First-principles data

| crystal | space group | case | method | remark | net magnetization [Bohr magnetons per atom] | measured |
|---|---|---|---|---|---|---|
| nickel oxide | R-3m | ε_biax = +2.4% in the (11-20) plane, all other strains zero | GGA-PBEsol | - | 0.00 | - |
| RuFe2Pd | P4/mmm | - | r²SCAN | doubtful | 0.00 | - |
| Ni2MgO4 | I4_1/amd | - | PBE+U | - | 0.29 | - |
| Sn2PdAgCo4 | R3m | - | GGA-PBEsol | - | 0.68 | - |
| PtNi2Co | P2/m | with the lattice vectors of CoNi2Cu | GGA-PBEsol | - | 0.80 | - |
| CrAgSeTe | R3m | at 8 gigapascals | DFT-LDA | - | 0.72 | - |
| Al3CoIr4 | P3m1 | - | r²SCAN | - | 0.12 | - |
| Hg4Cr2As3I3 | Pm | -1.5% biaxial strain in the (100) plane | DFT-LDA | - | 0.66 | - |
| MoCs2Cl3Br3 | R3m | - | GGA-PBEsol | - | 0.22 | - |
| Al2CrMn | Fm-3m | - | GGA-PBE | - | 1.10 | - |
| CuAgCr2Ti2S8 | Imm2 | +3% uniaxial strain along [100], other dimensions held | HSE | - | 0.43 | - |
| InCuFeCr | P4mm | - | GGA-PBE | not the ground state | 1.27 | - |
| MoFeIn | I4mm | on the lattice of MoFeAl | GGA-PBEsol | - | 0.06 | - |
| GaRu2 | P6_3/mmc | - | DFT-LDA | - | 0.28 | - |
| ZnMnOTe | P3m1 | - | PBE+U | - | 1.25 | - |
| FeCo2NiB4 | Pm | - | GGA-PBE | - | 0.03 | - |
| NbTiVO6 | Cm | - | HSE | - | 0.22 | - |
| Co2Rb6O5 | P4_2/mnm | - | r²SCAN | - | 0.00 | - |
| cubic SRO | - | - | GGA-PBEsol | - | 0.29 | SrRuO3 (Pnma): saturation moment per atom 0.32 μB |
| Sn2FeMn5 | Amm2 | (010) biaxial strain, ε = +1.2% | DFT-LDA | - | 1.56 | - |
| Sr2TiRuO6 | I4/m | - | AM05 | - | 0.17 | - |
| Co5Cu | P-3m1 | +0.8% biaxial strain in the (0001) plane | WC | - | 1.36 | - |
| NbHf2TiO8 | Cmm2 | - | DFT-LDA | - | 0.08 | - |
| TiFeLaSrO6 | F-43m | with the lattice vectors of BaLaFeTiO6 | r²SCAN | - | 0.50 | - |
| PdCo | R-3m | uniaxially strained by +2.25% along [0001] | GGA-PBEsol | - | 1.09 | unstrained PdCo (alloy, Fm-3m): saturation moment per atom 1.165 μB (magnetic induction) |
| CoCu | P-6m2 | - | GGA-PBE | - | 0.78 | - |
| HfVTiO6 | P3m1 | at 15 GPa | PBEsol+U | - | 0.11 | - |
| NiAgLi2O3 | Pm | - | PBE+U | - | 0.21 | - |
| Co11Ru | Pmm2 | ε_biax = -3% in the (001) plane, all other strains zero | r²SCAN | - | 1.61 | - |
| VCo2Ge | Fm-3m | at 12 GPa | r²SCAN | - | 0.75 | - |
| Mn2Ba3O5 | Immm | - | r²SCAN | - | 0.77 | - |
| WC-type vanadium carbide | - | - | GGA-PBEsol | - | 0.29 | - |